Calculated properties

- La$_6$Sb$_3$Se$_2$S [C2/m], +1.5% uniaxial strain along [010]: r²SCAN distance from La to its farthest first-shell neighbor 3.214 Å, mean transverse normal strain -0.150 %
- Ag2CO3 [P21/m], at 8 GPa: GGA-PBEsol (remark: without LO-TO splitting) maximum zone-center phonon frequency (no LO-TO splitting) 1544 cm^-1
- LaIr$_2$Al$_2$B [P4/mmm]: MACE-MPA-0 (machine-learned potential) (remark: without LO-TO splitting) maximum zone-center phonon frequency (no LO-TO splitting) 531 cm^-1
- dicalcium diphosphate [C2/m]: AM05 formation energy -2.8 eV per atom; vs experimental value: Ca2P2O7 (phase not stated): formation enthalpy = -3338.8 kJ/mol (single crystal, 298 K)
- InAlN$_2$ [R$\bar{3}$m], at 12 GPa: GGA-PBEsol (remark: doubtful) average lattice thermal conductivity at 300 K 21.10 W/m·K, c-axis lattice thermal conductivity at 300 K 20.54 W/m·K, κ$_l$,avg (300 K, no isotope scattering) 21.14 W/m·K
- Hf$_3$S [R$\bar{3}$c]: rev-vdW-DF2 (remark: without LO-TO splitting) maximum zone-center phonon frequency (no LO-TO splitting) 413 cm^-1
- SiGe [Amm2]: HSE lowest zone-centre optic mode frequency (negative when imaginary) 75.65 cm^-1
- NbSbP2O10 [#99], biaxially strained by -1.6% in the (001) plane: r²SCAN (remark: without LO-TO splitting) maximum zone-center phonon frequency (no LO-TO splitting) 1221 cm^-1
- BaPtCu4 [P-6m2]: HSE formation energy -0.2 eV per atom
- In4LaY [F-43m]: HSEsol (remark: without LO-TO splitting) maximum zone-center phonon frequency (no LO-TO splitting) 209 cm^-1
- Al2GaN2As [P3m1]: RPA@r²SCAN formation energy -0.7 eV per atom
- HfZr$_3$C$_4$ [Cmmm]: GGA-PBEsol density of states within about 0.2 eV of the Fermi energy 0.148 states/eV per atom
- Heusler Co2FeIn [Fm-3m]: r²SCAN formation energy 0.0 eV per atom
- Sn$_2$GeSiO$_8$ [Cmmm]: HSE06+BSE real part of the complex refractive index at 589 nm with excitonic effects 1.983
- FeIn$_2$Si [P6$_3$/mmc]: GGA-PBEsol (remark: without LO-TO splitting) maximum zone-center phonon frequency (no LO-TO splitting) 351 cm^-1
- moncheite (platinum ditelluride), +1% uniaxial strain along [11-20]: r²SCAN-L mean atomic volume 27 Å³/atom; vs experimental value: unstrained PtTe2 (P-3m1): volume = 24.43 Å³/atom (diffraction)
- NbTa$_2$VC$_2$ [Pm]: rev-vdW-DF2 density of states within about 0.2 eV of the Fermi energy 0.370 states/eV per atom
- Mg$_3$ZrTi$_2$N$_6$ [C2/m]: r²SCAN+rVV10 directionally averaged hole effective mass (harmonic mean) 0.443 m_0
- HgTl$_2$SnBr$_4$ [C2/m]: PET-MAD-S 1.6 (machine-learned potential) formation energy -0.9 eV per atom
- K$_2$BaSnI$_6$ [R3]: MACE-MPA-0 (machine-learned potential) mean atomic volume 51 Å³/atom
- YAsO$_3$ [R3m]: GGA-PBEsol average ε$_∞$ 3.474, n$_{avg}$ (long-wavelength limit, mean over directions) 1.864, birefringence (n$_e$ − n$_o$) -0.088
- InAl$_4$Sb$_5$ [I$\bar{4}$]: r²SCAN lowest zone-centre optic mode frequency (negative when imaginary) 69.17 cm^-1, average ε$_∞$ 10.91, n$_{avg}$ (long-wavelength limit, mean over directions) 3.303
- Pt5Se6Te4 [P3m1], at 2 GPa: optB86b-vdW density of states within about 0.4 eV of the Fermi energy 0.335 states/eV per atom
- Hf2GeSb3 [P-4m2]: r²SCAN+SOC mean atomic volume 22 Å³/atom
- sodium hexachlorozirconate(IV) [R$\bar{3}$]: rVV10 lowest zone-centre optic mode frequency (negative when imaginary) 41.86 cm^-1
- W$_4$Nb$_3$Mo [Cm], +0.75% biaxial strain in the (001) plane: PET-MAD-S 1.6 (machine-learned potential) strain energy per atom 1.823 meV atom⁻¹, average in-plane stress (tensile positive) 2.276 GPa
- V3Fe [Pm-3n]: AM05 density of states within about 0.2 eV of the Fermi energy 0.793 states/eV per atom
- α-ZrSi [Pnma]: r²SCAN lattice parameter along the a axis 7.006 Å, b-axis lattice constant 3.795 Å, cell parameter along the c axis 5.314 Å, calculated density 5.609 g/cm3, ⟨d$_{NN}$⟩ 2.601 Å; vs experimental value: a = 6.968, b = 3.778, c = 5.291 Å (diffraction, on the paper's own axes), density = 5.56 g/cm³ (B27 orthorhombic)
- InGa3PSb3 [P3m1]: r²SCAN calculated density 5.307 g/cm3, ⟨d$_{NN}$⟩ 2.606 Å, lattice parameter along the a axis 4.282 Å, cell parameter along the c axis 14.19 Å, average of the 4 shortest interatomic distances from the Sb site 2.668 Å
- TaCuGe [P63/mmc]: r²SCAN mean atomic volume 15 Å³/atom
- Ag$_2$HgSnSe$_4$ [I$\bar{4}$2m]: MS2 (remark: doubtful: it includes the strain energy of another functional's geometry) formation energy -0.2 eV per atom
- V2Ru3Zn [P4/mmm]: r²SCAN ρ$_{ab}$ (phonon-limited, 300 K) 25.75 micro-ohm cm, phonon-limited resistivity along the c axis at 300 K 145.8 micro-ohm cm, λ$_e$-ph 0.490, electron mean free path λ (300 K) 12.60 nm